Computed values

1. HfSi (hafnium monosilicide) in Fm-3m: PET-OMAD-S (machine-learned potential) Hill shear modulus 48.27 GPa, Young's modulus (Voigt–Reuss–Hill average) 127.8 GPa, ΔE (vs. Pnma phase) 279.4 meV atom⁻¹, ν (Hill average) 0.324, aggregate compressional wave velocity V_P 4.477 km/s, polycrystalline transverse sound velocity 2.284 km/s
2. B2NP in I-42d: PET-MAD-S 1.6 (machine-learned potential) Hill shear modulus 222.8 GPa, Young's modulus (Voigt–Reuss–Hill average) 509.3 GPa, single-crystal elastic constant C11 497.2 GPa, single-crystal elastic constant C12 107.1 GPa, single-crystal elastic constant C13 118.5 GPa, single-crystal elastic constant C33 458.6 GPa
3. Al2As3In in I-4m2: PET-OMAD-S (machine-learned potential) Hill shear modulus 30.33 GPa, Young's modulus (Voigt–Reuss–Hill average) 78.32 GPa, single-crystal elastic constant C11 111.2 GPa, single-crystal elastic constant C12 28.19 GPa, single-crystal elastic constant C13 49.09 GPa, single-crystal elastic constant C33 88.06 GPa
4. Al3As3GaP in R3m: PET-OMAD-S (machine-learned potential) Hill shear modulus 37.21 GPa, Young's modulus (Voigt–Reuss–Hill average) 94.71 GPa, single-crystal elastic constant C11 126.9 GPa, single-crystal elastic constant C12 43.99 GPa, single-crystal elastic constant C13 36.69 GPa, single-crystal elastic constant C33 136.4 GPa
5. Ca2PtH4 in I4/mmm: GGA-PBEsol Hill shear modulus 38.52 GPa, Young's modulus (Voigt–Reuss–Hill average) 94.95 GPa, single-crystal elastic constant C11 108.2 GPa, single-crystal elastic constant C12 31.43 GPa, single-crystal elastic constant C13 32.96 GPa
6. AgInSn in P2/m: PET-MAD-S 1.6 (machine-learned potential) Hill shear modulus 14.44 GPa, Young's modulus (Voigt–Reuss–Hill average) 39.91 GPa, ν (Hill average) 0.382, aggregate compressional wave velocity V_P 3.038 km/s, polycrystalline transverse sound velocity 1.327 km/s, θ_D from elastic constants 156.8 K
7. NiPt3Au4 in R-3m: MACE-MPA-0 (machine-learned potential) Hill shear modulus 43.61 GPa, Young's modulus (Voigt–Reuss–Hill average) 121.1 GPa, single-crystal elastic constant C11 268.0 GPa, single-crystal elastic constant C12 159.1 GPa, single-crystal elastic constant C13 135.6 GPa, single-crystal elastic constant C33 240.2 GPa
8. B2 RuAl in Pm-3m: PET-OMAD-S (machine-learned potential) Hill shear modulus 98.93 GPa, Young's modulus (Voigt–Reuss–Hill average) 255.6 GPa, single-crystal elastic constant C11 299.7 GPa, single-crystal elastic constant C12 157.2 GPa, single-crystal elastic constant C44 123.2 GPa, ν (Hill average) 0.292 [experiment: shear modulus = 106 GPa (polycrystal, experimental column of Table 8), Young's modulus = 271 GPa (polycrystal, experimental column of Table 8), Poisson's ratio = 0.28 (polycrystal, experimental column of Table 8)]
9. Ge3Ru4SiSr2 in Amm2: PET-OMat-S (machine-learned potential) Hill shear modulus 52.98 GPa, Young's modulus (Voigt–Reuss–Hill average) 128.1 GPa, Γ-point frequency of the computational cell's topmost phonon branch 380.7 cm-1, ΔH_mix relative to SrRu2Ge2 (I4/mmm) and SrRu2Si2 (I4/mmm) -2.052 meV atom⁻¹, ν (Hill average) 0.209, aggregate compressional wave velocity V_P 4.522 km/s
10. BrCl5Cs2Pb2 in Cm: PET-OMat-S (machine-learned potential) Hill shear modulus 6.88 GPa, Young's modulus (Voigt–Reuss–Hill average) 18.16 GPa, Γ-point frequency of the computational cell's topmost phonon branch 209.5 cm-1, ΔH_mix relative to CsPbBr3 (Cmcm) and CsPbCl3 (Cmcm) 0.189 meV atom⁻¹, ν (Hill average) 0.320, aggregate compressional wave velocity V_P 2.470 km/s
11. As2BiO8Sc in Pnc2: SevenNet-0 (machine-learned potential) Hill shear modulus 37.13 GPa, Young's modulus (Voigt–Reuss–Hill average) 101.2 GPa, Γ-point frequency of the computational cell's topmost phonon branch 819.4 cm-1, ΔH_mix relative to BiAsO4 (Pbcn) and ScAsO4 (Pbcn) 24.67 meV atom⁻¹, ν (Hill average) 0.363, aggregate compressional wave velocity V_P 5.399 km/s
12. IrPtW2 in P4/mmm: PET-OMAD-S (machine-learned potential) Hill shear modulus 180.1 GPa, Young's modulus (Voigt–Reuss–Hill average) 456.4 GPa, single-crystal elastic constant C11 477.6 GPa, single-crystal elastic constant C12 287.6 GPa, single-crystal elastic constant C13 204.4 GPa, single-crystal elastic constant C33 590.4 GPa
13. ITeY in Pmmn: rev-vdW-DF2 Hill shear modulus 14.22 GPa, Young's modulus (Voigt–Reuss–Hill average) 34.99 GPa, ν (Hill average) 0.230
14. Br6CdCsGa in P312: MACE-MPA-0 (machine-learned potential) Hill shear modulus 3.80 GPa, Young's modulus (Voigt–Reuss–Hill average) 10.14 GPa, single-crystal elastic constant C11 25.27 GPa, single-crystal elastic constant C12 12.66 GPa, single-crystal elastic constant C13 6.16 GPa, single-crystal elastic constant C33 8.50 GPa
15. HfTi2C3 in P3m1: MACE-MPA-0 (machine-learned potential) (remark: doubtful) Hill shear modulus 101.2 GPa, Young's modulus (Voigt–Reuss–Hill average) 264.4 GPa, ν (Hill average) 0.306
16. Ag2CdGeTe4 in I-42m: GGA-PBEsol Hill shear modulus 14.11 GPa, Young's modulus (Voigt–Reuss–Hill average) 38.47 GPa, single-crystal elastic constant C11 58.90 GPa, single-crystal elastic constant C12 40.85 GPa, single-crystal elastic constant C13 41.24 GPa, single-crystal elastic constant C33 56.98 GPa
17. Pt2Zr in I4/mmm: PET-OMat-S (machine-learned potential) Hill shear modulus 54.86 GPa, Young's modulus (Voigt–Reuss–Hill average) 149.4 GPa, single-crystal elastic constant C11 214.6 GPa, single-crystal elastic constant C12 177.7 GPa, single-crystal elastic constant C13 133.7 GPa, single-crystal elastic constant C33 309.2 GPa
18. Li3Lu2ScPt3Pb3 in Imm2: PET-OMAD-S (machine-learned potential) Hill shear modulus 36.01 GPa, Young's modulus (Voigt–Reuss–Hill average) 95.90 GPa, ν (Hill average) 0.332, aggregate compressional wave velocity V_P 3.421 km/s, polycrystalline transverse sound velocity 1.717 km/s, θ_D from elastic constants 217.2 K
19. AgGaTiZn in Pmmm: PET-OMat-S (machine-learned potential) Hill shear modulus 34.06 GPa, Young's modulus (Voigt–Reuss–Hill average) 91.78 GPa, ν (Hill average) 0.347, aggregate compressional wave velocity V_P 4.417 km/s, polycrystalline transverse sound velocity 2.137 km/s, θ_D from elastic constants 282.7 K
20. Ru6Si4Zr in P-6m2: MACE-MPA-0 (machine-learned potential) Hill shear modulus 93.21 GPa, Young's modulus (Voigt–Reuss–Hill average) 246.2 GPa, single-crystal elastic constant C11 349.9 GPa, single-crystal elastic constant C12 144.1 GPa, single-crystal elastic constant C13 193.8 GPa, single-crystal elastic constant C33 299.2 GPa
21. SrScAg2 in P4/mmm: PET-OMAD-S (machine-learned potential) Hill shear modulus 23.69 GPa, Young's modulus (Voigt–Reuss–Hill average) 61.33 GPa, single-crystal elastic constant C11 73.15 GPa, single-crystal elastic constant C12 40.05 GPa, single-crystal elastic constant C13 33.07 GPa, single-crystal elastic constant C33 88.84 GPa
22. MgS3Se3Zn5 in P3m1: PET-OMat-S (machine-learned potential) Hill shear modulus 27.64 GPa, Young's modulus (Voigt–Reuss–Hill average) 71.80 GPa, single-crystal elastic constant C11 103.9 GPa, single-crystal elastic constant C12 40.71 GPa, single-crystal elastic constant C13 33.81 GPa, single-crystal elastic constant C33 110.7 GPa
23. Sc3Te in Cmcm: PET-OMAD-S (machine-learned potential) Hill shear modulus 37.12 GPa, Young's modulus (Voigt–Reuss–Hill average) 93.62 GPa, ν (Hill average) 0.261, aggregate compressional wave velocity V_P 4.904 km/s, polycrystalline transverse sound velocity 2.788 km/s, θ_D from elastic constants 325.3 K
24. PtRhTi in Imm2: PET-OMAD-S (machine-learned potential) Hill shear modulus 69.44 GPa, Young's modulus (Voigt–Reuss–Hill average) 188.7 GPa, ν (Hill average) 0.359, aggregate compressional wave velocity V_P 4.890 km/s, polycrystalline transverse sound velocity 2.294 km/s, θ_D from elastic constants 315.2 K